Computed values

Calculations on Li₅Co₂S₄Br (space group Imm2, No. 44) with PBEsol yield an E_form of -0.98 eV/atom.
With PBEsol, we obtain for Rb₂K₂AgAuP₂ (space group Pm, No. 6) an E_form of -0.39 eV/atom.
With EV93, we obtain for alpha-MnMoO4-type CrVO₄ (space group C2/m, No. 12) (at 4.5 gigapascals) a total magnetic moment per atom of 0.50 μ_B/atom.
With HSE06, we obtain for wurtzite-stannite Cu₂ZnGeS₄ a CBM effective mass of 0.22 mₑ.
Calculations on WPt₅Pd₂ (space group Fmmm, No. 69) with PBEsol yield an E_form of -0.20 eV/atom.
With LDA, we obtain for Ca6AlSnO2 (space group Fm-3m) a calculated band gap of 0.00 eV.
Calculations on BeHg₃SeTe₃ (space group Amm2, No. 38) (at 1 gigapascals) with PET-OMat-S (machine-learned potential) yield an average volume per atom of 30.7 Å^3/atom.
Calculations on Fe₅B₂Si (space group I4/mcm, No. 140) with PBEsol yield a lattice parameter a of 5.465 angstrom, a cell length c of 10.17 angstrom, a D_calc of 7.194 g/cc and an average nearest-neighbor distance of 2.092 angstrom. In experiments on it, a = 5.556, c = 10.348 Å (tetragonal Cr5B3-type, X-ray powder diffraction).
Calculations on Mn₂Fe₃Co₃ (space group R3̄m, No. 166) with MEAM (force field) yield a G_VRH of 55.73 GPa, a VRH Young's modulus of 151.3 GPa, a c11 of 273.2 GPa, a c12 of 135.8 GPa, a c13 of 123.3 GPa and a c33 of 278.4 GPa.
Calculations on LaY₂O₄ (space group Cmcm, No. 63) ((001) biaxial strain, ε = -0.75%) with HISS yield an average volume per atom of 14.5 Å^3/atom.
With rigid-ion Morse (force field), we obtain for MgAl₂SnO₆ (space group P3̄m1, No. 164) (remark: doubtful: it relaxed to a cell whose proportions differ from the given one's by over 8%) a G_VRH of 76.44 GPa, a VRH Young's modulus of 195.9 GPa, a c11 of 317.6 GPa, a c12 of 132.4 GPa, a c13 of 111.0 GPa and a c33 of 139.0 GPa.
Calculations on V₄ZnAlC₂ (space group P6̄m2, No. 187) (+1% [11̄00] uniaxial strain) with r2SCAN yield a lattice parameter a of 2.918 angstrom, a cell length c of 13.00 angstrom, a D_calc of 5.578 g/cc, an average nearest-neighbor distance of 2.182 angstrom, a min. Al–1NN distance of 2.737 angstrom and a distance from aluminum to the furthest atom in its first coordination sphere of 2.918 angstrom.
Calculations on V₅S₄Se₆ (space group P3m1, No. 156) with HSE06+D3(BJ) yield a calculated band gap of 0.00 eV.
Calculations on TaCu₆Al₅ (space group Cmmm, No. 65) ((001) biaxial strain, ε = +1.6%) with vdW-DF-cx yield a calculated band gap of 0.00 eV.
With HSE03, we obtain for Ni2CuSn (space group Fm-3m) (+2% uniaxial strain along [110]) an average volume per atom of 13.1 Å^3/atom. Experiment gives unstrained Ni2CuSn (Fm-3m) a volume of 13.05 Å³/atom (diffraction).
With PET-OMat-S (machine-learned potential), we obtain for Mn₅Fe₄Ni (space group P4/mmm, No. 123) (remark: without LO-TO splitting) a highest phonon wavenumber at q = 0 (without LO–TO splitting) of 279 cm-1.
Calculations on HfNi₂Si₂ (space group I4/mmm, No. 139) (+1.5% uniaxial deformation along [100], cell otherwise fixed) with r2SCAN yield a mean density of states in a window of roughly ±0.2 eV centred on E_F of 0.481 states/eV per atom, an E(ε) − E(0) of 2.371 meV/atom and a uniaxial stress (+ tensile, − compressive) of 4.015 GPa.
Calculations on Ti₅Pt₄Al (space group P4/mmm, No. 123) with HSE06 yield a calculated band gap of 0.00 eV.
Calculations on Hf₂ZrSe₃Te₃ (space group P3m1, No. 156) with HSE06+D3(BJ) yield a calculated band gap of 0.00 eV.
With PBEsol, we obtain for V6SnSb (space group Pm-3) a B_0 of 184 GPa.
With r²SCAN+rVV10, we obtain for C8H8N2Se2 (space group C2/c) (at 3 GPa) a calculated band gap of 0.98 eV.
With GLLB-SC, we obtain for wurtzite AlP (space group P6₃mc, No. 186) ((0001) biaxial strain, ε = -0.75%) a directionally averaged hole effective mass (harmonic mean) of 0.497 mₑ.
Calculations on CdH₂F₄ (space group Fddd, No. 70) with PET-MAD-S 1.6 (machine-learned potential) (remark: without LO-TO splitting) yield a highest phonon wavenumber at q = 0 (without LO–TO splitting) of 1549 cm-1.
With PBEsol, we obtain for MnCoPd2 (space group C2/m) a mean density of states in a window of roughly ±0.2 eV centred on E_F of 0.970 states/eV per atom, a mean magnitude of the group velocity on the Fermi surface of 2.896 10⁵ m/s, a spin polarisation in the vicinity of the Fermi level of -48.68 % and a maximum site-projected spin moment of 3.470 μ_B.